Simulation summary

Q: What does MEAM (force field) give for AgZr₂ (space group I4/mmm) (at a pressure of 3 GPa) (remark: doubtful: it relaxed to a cell whose proportions differ from the given one's by over 8%)?
A: The V/N is 20.7 A^3/atom.
In experiments on AgZr2 (I4/mmm) at ambient pressure, the volume is 21.08 Å³/atom (diffraction).

Q: What does PBE give for Zn₂CdMgO₄ (space group P3m1) (ε_biax = +2.25% in the (0001) plane)?
A: The V/N is 13.7 A^3/atom.

Task: estimate the rigid-ion Morse (force field) result for TiGeO₄ (space group Cmmm).
Answer: V/N 9.9 A^3/atom

Task: estimate the SevenNet-0 (machine-learned potential) result for CoVLi₂S₄ (space group C2/m).
Answer: V/N 14.9 A^3/atom

Q: What does MACE-MPA-0 (machine-learned potential) give for ordered Hf₀.₂₅Ti₀.₇₅O₂ (space group P4̄m2)?
A: The V/N is 12.4 A^3/atom.

Q: What does PBEsol give for cubic perovskite MnLaO₃?
A: The V/N is 11.4 A^3/atom.
In experiments on MnLaO3 (Pnma), the volume is 12.14 Å³/atom (diffraction).

Task: estimate the PBE result for AgCu₂F₄ (space group Cmmm).
Answer: V/N 14.9 A^3/atom

Q: What does PET-OMat-S (machine-learned potential) give for GeSi7 (space group R3) (+2.4% biaxial strain in the (0001) plane)?
A: The V/N is 19.4 A^3/atom.

Q: What does LDA give for ordered Ge₀.₇₅Si₁.₂₅C (space group Pm) (at a pressure of 10 GPa)?
A: The V/N is 12.2 A^3/atom.

Q: What does PET-OMat-S+D3(BJ) (machine-learned potential) give for rhombohedral AlLaO₃?
A: The V/N is 10.9 A^3/atom.
When AlLaO3 (R-3c) is measured, the volume is 11.05 Å³/atom (diffraction).

Q: What does PET-OMat-S+D3(BJ) (machine-learned potential) give for Ti3GeO8 (space group Cm) (-1.5% biaxial strain in the (100) plane)?
A: The V/N is 11.3 A^3/atom.

Task: estimate the rigid-ion Morse (force field) result for MgZnSi2O6 (space group R3) (+1% biaxial strain in the (10-10) plane).
Answer: V/N 9.3 A^3/atom

Q: What does optB88-vdW give for WTiAs₂ (space group Imm2) (ε_biax = -1% in the (010) plane)?
A: The V/N is 16.7 A^3/atom.

Q: What does PBE+D3 give for Hg₃STe₂ (space group P3m1)?
A: The V/N is 32.3 A^3/atom.

Task: estimate the EAM (force field) result for Co2NiCu2 (space group R3m).
Answer: V/N 11.4 A^3/atom

Q: What does revPBE give for In₂CaLi (space group F4̄3m)?
A: The V/N is 25.8 A^3/atom.

Q: What does PBE give for Ba2HgB2O6 (space group R-3m) (at 2.5 GPa)?
A: The V/N is 14.2 A^3/atom.

Q: What does vdW-DF-C09 give for Ta5MoN6 (space group P-6m2) (-1.2% biaxial strain in the (0001) plane)?
A: The V/N is 10.4 A^3/atom.

Q: What does PBEsol give for Zn₂FeLa (space group P4/mmm) (remark: not the ground state)?
A: The V/N is 17.7 A^3/atom.

Task: estimate the PBE result for CaTiO2S (space group P4/mmm).
Answer: V/N 15.0 A^3/atom

Q: What does LDA give for Hf5S3Se7 (space group P3m1)?
A: The V/N is 22.5 A^3/atom.

Task: estimate the PET-OMat-S (machine-learned potential) result for In₃GaSbBi₃ (space group Pmm2).
Answer: V/N 29.8 A^3/atom

Task: estimate the MACE-MPA-0 (machine-learned potential) result for GaLuO₃ (space group R3c).
Answer: V/N 11.6 A^3/atom

Q: What does PBEsol+D3 give for TlKO₂ (space group Fd3̄m)?
A: The V/N is 28.2 A^3/atom.

Task: estimate the PBE result for CuPt-ordered In₀.₅Ga₀.₅As (space group R3m).
Answer: V/N 26.7 A^3/atom

Q: What does MACE-MPA-0 (machine-learned potential) give for YGaAs₂ (space group P3m1)?
A: The V/N is 28.7 A^3/atom.

Task: estimate the MACE-MPA-0+D3(BJ) (machine-learned potential) result for VInO₄ (space group Cmmm).
Answer: V/N 11.5 A^3/atom
Experimentally, VInO4 (Cmcm) has a volume of 13.53 Å³/atom (diffraction).

Task: estimate the PBE result for Sn₇NiIrMn (space group Fmm2).
Answer: V/N 21.1 A^3/atom

Q: What does PBEsol give for NbScCa₂O₆ (space group Pmm2)?
A: The V/N is 13.1 A^3/atom.

Task: estimate the PBE+D3 result for SnSrK₂Br₆ (space group P4/m) (at a pressure of 4 GPa).
Answer: V/N 32.5 A^3/atom

Q: What does r2SCAN give for ordered Ge₀.₃₁₂₅Si₀.₆₈₇₅ (space group Pm)?
A: The V/N is 20.9 A^3/atom.

Task: estimate the MACE-MPA-0 (machine-learned potential) result for AgMo (space group Pm3̄m).
Answer: V/N 17.1 A^3/atom